DFT results

Ba₃CdN₂O [P4/mmm] by hybrid DFT (HSE06) → mean atomic volume 23.1 Å^3/atom
hexagonal vanadium diboride by SCAN → mean atomic volume 7.7 Å^3/atom; vs observed: volume = 7.93 Å³/atom (295 K, diffraction)
MgCdZn₄Te₆ [P3m1] by DFT-PBEsol → mean atomic volume 29.8 Å^3/atom
Ag₂Al₂Se₂TeS [P1] by mBEEF → mean atomic volume 25.4 Å^3/atom
PdNi₂Ga [P4/mmm] by DFT (r2SCAN) → mean atomic volume 12.3 Å^3/atom
calcium hexafluorotitanate (CaTiF₆) [Fm3̄m] by DFT (r2SCAN) → mean atomic volume 17.5 Å^3/atom; vs observed: CaTiF6 (R-3m): volume = 16.99 Å³/atom (diffraction)
HfTi₂C₂ [Immm] by r2SCAN-L → mean atomic volume 13.2 Å^3/atom
Hf₄C₂AsTe [P6̄m2] by r2SCAN+D3(BJ) → mean atomic volume 16.4 Å^3/atom
MoPdNi₂Ge₂ [P4mm], -0.5% axial strain in the [001] direction by DFT-PBEsol → mean atomic volume 13.3 Å^3/atom
LaRhNi [Imma] by DFT-PBEsol → mean atomic volume 16.9 Å^3/atom
TiV₂Cr [P4/mmm] by hybrid DFT (HSE06) → mean atomic volume 13.5 Å^3/atom
Mn2Hg2STe3 [R3m] by DFT (r2SCAN) → mean atomic volume 31.2 Å^3/atom
SrAu2GaSn [Imm2] by DFT (r2SCAN) → mean atomic volume 23.2 Å^3/atom
B2 NiMn [Pm-3m], +1.6% uniaxial strain along [110] by r2SCAN-L → mean atomic volume 12.4 Å^3/atom; vs observed: unstrained NiMn (Pm-3m): volume = 13.23 Å³/atom (diffraction)
Ga₃AlPSb₃ [R3m] by r2SCAN+D3(BJ)-ATM → mean atomic volume 26.5 Å^3/atom
Y₂ScCu₃ [P4/mmm] by r2SCAN+SOC → mean atomic volume 19.4 Å^3/atom
HfZn3 [Pm-3m] by DFT (LDA) → mean atomic volume 15.2 Å^3/atom
IrPtCu [P4/nmm] by DFT (LDA) → mean atomic volume 13.2 Å^3/atom
Mg₆SiSn [Amm2] by hybrid DFT (HSE06) → mean atomic volume 21.4 Å^3/atom
FrBiBr6 [R-3], +2.25% biaxial strain in the (11-20) plane by PBE0-1/3+SOC → mean atomic volume 41.3 Å^3/atom
LaCuIn [P6₃/mmc] by DFT (r2SCAN) (remark: doubtful: it relaxed to a cell whose proportions differ from the given one's by over 8%) → mean atomic volume 24.8 Å^3/atom
AgHg₂AlTe₄ [I4̄2m] by DFT (r2SCAN) → mean atomic volume 33.0 Å^3/atom
palmierite-type Ba₃Nb₂O₈ [R3̄m], (101̄0) plane strained biaxially by -2% by SevenNet-0 (machine-learned potential) → mean atomic volume 17.9 Å^3/atom; vs observed: unstrained Ba3Nb2O8 (R-3m): volume = 17.29 Å³/atom (diffraction)
MgHg2Zn2Se5 [I-4m2] by mBEEF → mean atomic volume 26.2 Å^3/atom